First-principles data

Crystal; Symmetry; System; observed; Method; Remark; Result
Ba2CaPbGe4O12; I4/mmm; -; -; r2SCAN; doubtful: it includes the strain energy of another functional's geometry; formation energy -2.15 eV/atom
ZrSiC2; R3m; Al substituting for Si, 1 in 7; -; PBEsol; -; substitution energy 0.82 eV
In4NP2As; R3m; (11-20) slab, 10.1 Å thick film; -; PBEsol; -; "mean distance to the nearest neighbour 2.388 Å; distance between the film's outermost nuclei 9.268 Å; shortest distance between two atoms 2.066 Å"
ZnAl; R-3m; Si-on-Al substitution (Si_{Al}), 1-in-16 replacement; -; PBE; -; density of states within about 0.4 eV of the Fermi level 0.341 states/eV per atom
Cs2InBiBr4Cl2; I4/mmm; -; -; PBE; -; volume 41.2 Å³/atom
SnSi3Ge4; I212121; -; -; PBEsol; -; "lattice constant a 5.673 Å; lattice constant b 5.683 Å; lattice constant c 22.67 Å"
beta-TaNO; -; C-on-N substitution (C_{N}), 1-in-8 replacement; -; PBE; -; "lattice constant a 5.022 Å; lattice constant b 5.090 Å; lattice constant c 5.221 Å; mean distance from the doped site to its 4 nearest neighbours 2.155 Å; change in volume per atom 0.692 %"
V3B4; Immm; (100) slab, 5.9 Å thick film; -; r2SCAN; -; density of states within about 0.2 eV of the Fermi level 0.479 states/eV per atom
L21 Co2FeSi; -; Ge-on-Si substitution (Ge_{Si}), with 12.5% germanium; -; PBE; doubtful; "density of states within about 0.4 eV of the Fermi level 0.649 states/eV per atom; spin polarisation near the Fermi level -41.07 %"
Ta2Ti2PN3; I4/mmm; -; -; LDA; -; "density 9.988 g/cm³; mean distance to the nearest neighbour 2.172 Å; lattice constant a 4.437 Å; lattice constant c 8.961 Å; mean distance from N to its 6 nearest neighbours 2.212 Å; mean distance from P to its 6 nearest neighbours 2.275 Å"
Sc3InAlN5; I4mm; -; -; PET-MAD-S 1.6 (machine-learned potential); -; volume 11.1 Å³/atom
NbMnGe4; -; (100)-cut slab, thickness ≈ 8 Å, indexed as {001} in the underlying tetragonal cell; -; PBE; -; work function 4.45 eV
rock-salt SnSb; Fm-3m; In substituting for Sb, 1 in 16; -; revPBE; -; density of states within about 0.4 eV of the Fermi level 0.459 states/eV per atom
Pd6GeSi2; P3; -; -; PBE; -; density of states within about 0.4 eV of the Fermi level 0.226 states/eV per atom
TiO2; -; (001) film, about 9 Å thick; -; PW91; -; electron affinity 4.00 eV
Pt3Au2Cu; -; (100) film, about 9 Å thick (on the ordered crystal's own axes); -; r2SCAN; -; work function 5.29 eV
ThCo2Si2; I4/mmm; (100) slab, 4.0 Å thick film; -; PBEsol; -; "density of states within about 0.2 eV of the Fermi level 0.539 states/eV per atom; largest spin moment on one atom 0.000 μB"
Cd2FeCoBr8; -; two-dimensional crystal; -; LDA; -; largest spin moment on one atom 3.537 μB
Ga2PSb; P3m1; -; -; PBE; -; volume 25.3 Å³/atom
La2O2Se (lanthanum oxyselenide); P-3m1; -; volume = 20.44 Å³/atom (diffraction); PBEsol; -; volume 20.1 Å³/atom
SnSiO4; Pmn2_1; (100) slab, 5.9 Å thick film; -; PBE0@PBE; -; electron affinity 5.43 eV
Mg3Zn2O5; Immm; -; -; PBE0@PBE; -; theoretical band gap 4.99 eV
NiCu; P-6m2; Fe substituting for Ni (site 3 of 3), 6.67% Fe; -; PBEsol; doubtful; change in volume per atom 0.524 %
Ge3Si3N8; P-6; neutral missing Si atom (V_{Si}), calculated in a cell of 28 atoms; -; r2SCAN; -; net spin moment of the cell 4 μB